Computed values

We ran DFT-LDA on Zn$_{2}$Pt$_{3}$Mg$_{3}$ in Immm and found that its density of states within about 0.2 eV of the Fermi level is 0.245 states/eV per atom.
When BiY$_{2}$O$_{2}$ in I4/mmm (+3.6% [100] uniaxial strain, lateral dimensions fixed) is calculated with r2SCAN meta-GGA, the mean distance to the nearest neighbour is 2.502 Å, the shortest distance from O to its first shell of neighbours is 2.224 Å and the longest distance from O to its first shell of neighbours is 2.262 Å.
When β-Li$_{3}$N (under +1.5% shear between [11-20] and [1-100]) is calculated with DFT-LDA, the hole mass (harmonic mean over directions) is 1.187 m_e, the energy relative to the unstrained cell is 0.272 meV/atom and the shear stress is 0.700 GPa.
We ran MACE-MPA-0 (machine-learned potential) on Al$_{2}$GaMn in I4/mmm and found that its elastic constant C44 is 59.76 GPa, its Poisson's ratio (Hill average) is 0.217, its longitudinal speed of sound in a polycrystal is 5.834 km/s, its transverse speed of sound in a polycrystal is 3.508 km/s and its elastic Debye temperature is 477.8 K.
We ran r2SCAN meta-GGA on Ni$_{3}$Ta in Pmmn (+2% [100] uniaxial strain, lateral dimensions fixed) and found that its mean distance to the nearest neighbour is 2.509 Å, its shortest distance from Ni to its first shell of neighbours is 2.500 Å and its longest distance from Ni to its first shell of neighbours is 2.669 Å.
In the lab, unstrained Nb13CuO33 (C2/m) shows a volume of 14.04 Å³/atom (294 K, diffraction). When Nb$_{13}$CuO$_{33}$ in C2/m (biaxially strained by +1.5% in the (100) plane) is calculated with HSE06 hybrid DFT, the volume is 14.3 Å³/atom.
As measured, RuO2 (P42/mnm) has a volume of 10.45 Å³/atom (diffraction). We ran DFT (PBEsol) on RuO$_{2}$ in C2/m and found that its volume is 11.0 Å³/atom.
We ran r2SCAN meta-GGA on HfCa$_{2}$S$_{4}$ in Pbam and found that its mean electron mass is 0.58 m_e.
When Mo2VSe2Te4 in P3m1 is calculated with ωB97X, the net moment is 0.11 μB/atom.
We ran DFT (PBEsol) on Na2LiNiH6 in Fm-3m and found that its Poisson's ratio (Hill average) is 0.196, its longitudinal speed of sound in a polycrystal is 6.021 km/s, its transverse speed of sound in a polycrystal is 3.704 km/s and its elastic Debye temperature is 590.6 K.
When Li$_{5}$HF$_{4}$ in R-3m is calculated with r2SCAN meta-GGA, the lattice constant a is 2.813 Å, the lattice constant c is 34.59 Å, the density is 2.347 g/cm³ and the mean distance to the nearest neighbour is 1.990 Å.
When RuPt$_{9}$Mg$_{2}$ in P4/mmm is calculated with DFT (PBEsol), the density of states within about 0.4 eV of the Fermi level is 0.961 states/eV per atom, the shear modulus (Hill average) is 99.68 GPa, the Young's modulus (Hill average) is 262.3 GPa, the elastic constant C11 is 338.3 GPa, the elastic constant C12 is 189.6 GPa and the elastic constant C13 is 186.5 GPa.
We ran HSE06 hybrid DFT on Bi$_{5}$Sb$_{3}$O$_{14}$ in P-1 and found that its calculated band gap is 2.14 eV.
Experiment gives LaSO (Cmce) a = 13.215, b = 5.943, c = 5.938 Å (diffraction, on the paper's own axes). When LaSO in Cmce (biaxially strained by -3.6% in the (010) plane) is calculated with r2SCAN meta-GGA, the lattice constant a is 12.78 Å, the lattice constant b is 6.110 Å, the lattice constant c is 5.725 Å, the density is 5.557 g/cm³, the mean distance to the nearest neighbour is 2.265 Å and the shortest distance from S to its first shell of neighbours is 2.078 Å.
We ran DFT-LDA on FeF$_{3}$ in Pm-3m (90° spiral spin structure) and found that its net moment is 0.00 μB/atom.
We ran MACE-MPA-0 (machine-learned potential) on Nb$_{2}$SrO$_{6}$ in Pmma (remark: without LO-TO splitting) and found that its top optical phonon is 818 cm-1.
We ran DFT (PBEsol) on Ag$_{2}$LiSbSe$_{4}$ in P-42m and found that its elastic Debye temperature is 103.3 K.
When Hf$_{3}$PN in Cmcm is calculated with DFT (PBEsol), the elastic Debye temperature is 406.1 K.
We ran WC on BiCaBaBr in R-3m (-3% [1-100] uniaxial strain) and found that its hole mass (harmonic mean over directions) is 1.078 m_e.
When ordered PtIn$_{0.2}$Al$_{0.8}$ in P4/mmm is calculated with PET-OMAD-S (machine-learned potential) (remark: doubtful: the cell is unstable against strain in DFT), the bulk modulus is 162 GPa.
We ran HISS on SnNiFe$_{2}$ in P4/mmm and found that its lowest optical phonon at the zone centre (negative if imaginary) is 124.1 cm⁻¹.
We ran MACE-MPA-0 (machine-learned potential) on AuZrP2 in P4/nmm and found that its energy of formation is -0.57 eV/atom.
When PbV in P2$_{1}$3 is calculated with r2SCAN meta-GGA, the calculated band gap is 0.00 eV.
We ran DFT (PBEsol) on Al$_{4}$IrRh$_{3}$ in P4/mmm (biaxially strained by -2% in the (110) plane) and found that its volume is 12.9 Å³/atom.
When Ga2AlAs3 in I-4m2 (+2.4% biaxial strain in the (001) plane, other dimensions held) is calculated with PET-OMat-S (machine-learned potential), the lowest optical phonon at the zone centre (negative if imaginary) is 75.87 cm⁻¹.
When Tl2MnSnTe4 in I-42m is calculated with DFT (PBEsol), the elastic Debye temperature is 145.7 K.
In experiments on unstrained TiTe2 (P-3m1), the volume is 26.76 Å³/atom (diffraction). When 1T-TiTe$_{2}$ in P-3m1 (biaxially strained by -2% in the (11-20) plane) is calculated with HSE06+D3(BJ), the volume is 23.7 Å³/atom.
We ran r2SCAN meta-GGA on Ca8Pd6CuAg in Fmm2 (-3% biaxial strain in the (100) plane) and found that its density of states within about 0.4 eV of the Fermi level is 0.365 states/eV per atom, its energy relative to the unstrained cell is 11.95 meV/atom and its mean in-plane stress, positive in tension is -2.622 GPa.
We ran LAK on paramelaconite (Cu$_{4}$O$_{3}$) (remark: doubtful: it includes the strain energy of another functional's geometry) and found that its energy of formation is -0.85 eV/atom.
When Nb4W3Mo2 in P-3m1 is calculated with r²SCAN+SOC, the calculated band gap is 0.00 eV.
When WNbCN in P3m1 (at p = 9 GPa) is calculated with r2SCAN meta-GGA, the volume is 10.5 Å³/atom.
We ran DFT-LDA on Ba3PbW2O6F8 in P1 (on the lattice of Ba3CaW2O6F8) (remark: doubtful) and found that its mean electron mass is 2.36 m_e.